* SiSSe (Cc, No. 9): HSE06 theoretical band-gap energy 3.76 eV
* MgCdO2 (C2/c, No. 15): OFR2 (remark: doubtful) hole conductivity effective mass (directional harmonic mean) 1.590 mₑ
* Pb3CdS2Se2 (R3m, No. 160), +1.2% shear strain between [11-20] and [1-100]: SG4 ΔE vs. the undeformed cell 0.263 meV/atom, shear stress component 0.280 GPa
* Pt3Pd (I4/mmm), -1.5% biaxial strain in the (001) plane: PET-OMAD-S (machine-learned potential) ΔE vs. the undeformed cell 3.827 meV/atom, average in-plane stress (σ_xx + σ_yy)/2 (tensile > 0) -2.941 GPa
* PtZnIn (F-43m): SCAN volume per atom 19.0 Å³ per atom
* strontium carbonate (SrCO3) (R3m, No. 160), +0.75% uniaxial strain along [0001]: HSE06 theoretical E_g (direct) 6.438 eV, ΔE vs. the undeformed cell 0.009 meV/atom, tension-positive uniaxial stress 0.339 GPa
* HfIn3N4 (Pm-3m, No. 221), +1.6% biaxial strain in the (110) plane: SCAN+rVV10 mean density of states in a window of roughly ±0.2 eV centred on E_F 0.262 states/eV per atom, ΔE vs. the undeformed cell 4.117 meV/atom, average in-plane stress (σ_xx + σ_yy)/2 (tensile > 0) 3.951 GPa
* Mg2Cd2HgTe5 (R3m, No. 160), -1.2% biaxial strain in the (0001) plane: HSE06 (remark: without LO-TO splitting) top zone-centre optical mode 278 cm⁻¹
* Ca3NP (P63/mmc): r²SCAN frequency of the lowest Γ-point optical mode (negative values denote imaginary frequencies) -39.01 cm⁻¹
* Cd2HgZnTe4 (P3m1, No. 156): Stillinger-Weber (force field) bulk modulus B 46 GPa
* zinc blende boron arsenide, -1.5% uniaxial strain along [001]: PBEsol volume per atom 13.5 Å³ per atom; vs experiment: unstrained BAs (F-43m): volume = 13.63 Å³/atom (diffraction)
* LaBiRuAlO6 (R3, No. 146): MACE-MPA-0 (machine-learned potential) bulk modulus B 141 GPa
* tungsten digermanide (WGe2) (I4/mmm, No. 139), -0.75% uniaxial strain along [100]: r²SCAN theoretical band-gap energy 0.00 eV
* ScHf2Cu3 (P4/mmm, No. 123), on the lattice of ScHf2Rh3: r²SCAN mean density of states in a window of roughly ±0.2 eV centred on E_F 1.060 states/eV per atom, Drude plasma energy ħω_p averaged over directions 4.377 eV, intraband plasma frequency ω_p (E ∥ ab) 4.447 eV, unscreened plasma frequency along c 4.235 eV, ⟨ρλ⟩ (orientational average) 9.348 10⁻¹⁶ Ω m², product of resistivity and electron mean free path in the ab plane 8.721 10⁻¹⁶ Ω m²
* 6H-SiC (P63mc), +3% biaxial strain in the (11-20) plane: r²SCAN ΔE vs. the undeformed cell 31.96 meV/atom, average in-plane stress (σ_xx + σ_yy)/2 (tensile > 0) 15.77 GPa
* Ca2Pd3Si (R-3m, No. 166): MACE-MPA-0 (machine-learned potential) ΔE_f -0.80 eV per atom
* B2PSb (C2/m, No. 12): r²SCAN (remark: without LO-TO splitting) top zone-centre optical mode 454 cm⁻¹
* Ti2AgAl3 (Cmmm, No. 65), -1.5% biaxial strain in the (010) plane: TM mean density of states in a window of roughly ±0.2 eV centred on E_F 0.474 states/eV per atom, ΔE vs. the undeformed cell 5.392 meV/atom, average in-plane stress (σ_xx + σ_yy)/2 (tensile > 0) -3.515 GPa
* Ti3MoAl2 (P-3m1, No. 164): EAM (force field) G_H 30.74 GPa, VRH-averaged elastic modulus E 83.92 GPa, elastic stiffness c11 165.7 GPa, elastic stiffness c12 79.55 GPa, elastic stiffness c13 64.60 GPa, elastic stiffness c33 184.4 GPa
* CdPbSe2 (Pmc21, No. 26): SG4 ΔE_f -0.40 eV per atom
* ZnCd3As8 (P-3m1, No. 164): r2SCAN+rVV10 (remark: doubtful: it includes the strain energy of another functional's geometry) enthalpy of mixing ΔH_mix from the P-3m1 end members CdAs2 and ZnAs2 11.01 meV/atom
* MgHg2Zn2Se5 (Imm2): HSE06 density 6.023 g/cm³, avg. NN distance r_NN 2.557 angstrom, a-axis lattice constant 4.186 angstrom, b-axis lattice constant 4.191 angstrom, lattice constant c 29.89 angstrom, Se-site bond length averaged over the 4 nearest neighbours 2.575 angstrom
* Ti3V3C5N (P4/mmm, No. 123): HSE12 mean density of states in a window of roughly ±0.4 eV centred on E_F 0.308 states/eV per atom
* CaMg6In2 (P4/mmm, No. 123): r²SCAN volume per atom 24.9 Å³ per atom
* ε-indium monoselenide (P-6m2, No. 187), +0.8% uniaxial strain along [0001]: PET-OMAD-S+D3(BJ) (machine-learned potential) frequency of the lowest Γ-point optical mode (negative values denote imaginary frequencies) 22.50 cm⁻¹
* barium hexafluoroiridate(IV) (BaIrF6) (R-3m, No. 166), +1.5% biaxial strain in the (11-20) plane, other dimensions held: r²SCAN (remark: doubtful: the cells may be in different spin or electronic states, so their differences needn't come from the stated change) frequency of the lowest Γ-point optical mode (negative values denote imaginary frequencies) -348.7 cm⁻¹
* AlB2-type zirconium diboride (P6/mmm, No. 191), +6.75% shear strain between [11-20] and [1-100]: rev-vdW-DF2 (remark: without LO-TO splitting) top zone-centre optical mode 858 cm⁻¹
* FeB2O4 (C2/c, No. 15): MS-B86bl (remark: not the ground state) max. atomic spin moment m_s 3.665 μB
* In2Ga2AlAs3P2 (Cm, No. 8): PBEsol electron effective mass 0.05 mₑ
* RuPtAgAl (F-43m, No. 216): PBEsol volume per atom 14.6 Å³ per atom
* Ru3ZrSi2 (P-3m1, No. 164): LDA mean density of states in a window of roughly ±0.4 eV centred on E_F 0.207 states/eV per atom, enthalpy of mixing ΔH_mix from the Pm-3m end members RuSi and RuZr -38.27 meV/atom
* Cs2LiAlCl6 (Fm-3m, No. 225), +2.25% biaxial strain in the (111) plane: HSE06 theoretical E_g (direct) 5.249 eV, ΔE vs. the undeformed cell 3.911 meV/atom, average in-plane stress (σ_xx + σ_yy)/2 (tensile > 0) 1.007 GPa